Simulation summary

Formula; Space group; System; measured; Functional; Remark; Static dielectric constant ε_0
ordered Sn0.5Si0.5O2; C2221, orthorhombic; -; -; GGA-PBE; -; 5.3
Sc3In2GaN6; R3, rhombohedral; -; -; GGA-PBE; -; 13.6
BiOF; R-3m, rhombohedral; -; -; GGA-PBEsol; -; 32.7
Mg2CdZnO4; Pm, monoclinic; -; -; GGA-PBEsol; doubtful; 8.1
Al2NP; Cm, monoclinic; -; -; GGA-PBEsol; doubtful; 13.1
w-AlN; -; biaxially strained by +1.5% in the (0001) plane, cell otherwise fixed; unstrained AlN (P63mc): static permittivity = 8.8 (at 10 GHz); r2SCAN+D3(BJ); -; 8.4
ScIn2YN4; P3m1, trigonal; -; -; GGA-PBEsol; doubtful; 14.2
LiNbO3-type MgSiO3; -; -; MgSiO3 (enstatite, Pbca): static permittivity = 8 (typical rounded value, at MHz to GHz); GGA-PBE; -; 14.0
MgZn2O3; Imm2, orthorhombic; biaxially strained by +3% in the (001) plane, cell otherwise fixed; -; GGA-PBE; -; 9.7
ordered AlAs0.5P0.5; R3m, rhombohedral; biaxially strained by +1.5% in the (11-20) plane, cell otherwise fixed; -; GGA-PBEsol; -; 11.3
Cs2HfCl6; Fm-3m; on the lattice of Cs2GeCl6; -; GGA-PBE; -; 6.6
ordered In0.5Sc0.5N; P3m1, trigonal; uniaxial strain ε = +2% along [1-100]; -; GGA-PBEsol; -; 13.4
CaSe; Fm-3m, cubic; -; static permittivity = 7.8; LDA; -; 11.8
LaLuO3; P3m1; at 8 GPa; LaLuO3 (perovskite, Pnma) at ambient pressure: static permittivity = 22 (single crystal); GGA-PBE; -; 19.3
ordered Ge0.5Si2.5N4; R-3m, rhombohedral; biaxially strained by +1.5% in the (0001) plane, cell otherwise fixed; -; GGA-PBEsol; -; 13.9
SrSc2TiO6; Imm2, orthorhombic; -; -; GGA-PBEsol; -; 22.1
YAgO2; P63/mmc, hexagonal; biaxially strained by +3.6% in the (0001) plane, cell otherwise fixed; -; GGA-PBE; -; 13.4
LaYO3; P3m1, trigonal; -; LaYO3 (Pnma): static permittivity = 29 (film, La2O3 and Y2O3 combined 1:1); GGA-PBEsol; -; 21.7
orthorhombic MgSiN2; -; -; static permittivity = 10 (powder); GGA-PBEsol; -; 8.8
MgInAlO4; R3m, rhombohedral; P = 1.5 GPa; -; GGA-PBE; -; 9.1
parascandolaite (KMgF3); -; -; static permittivity = 5.39 (single crystal, infrared reflectivity at room temperature); PBEsol+D3(BJ); -; 6.6
Cs2GeCl6; Fm-3m, cubic; biaxially strained by -2.25% in the (001) plane, cell otherwise fixed; -; GGA-PBEsol; -; 5.5
calcite-type AlBO3; -; -; -; GGA-PBEsol; -; 8.5
magnesite (MgCO3); R-3c; -; static permittivity = 8.1 (298 K); GGA-PBEsol; -; 6.7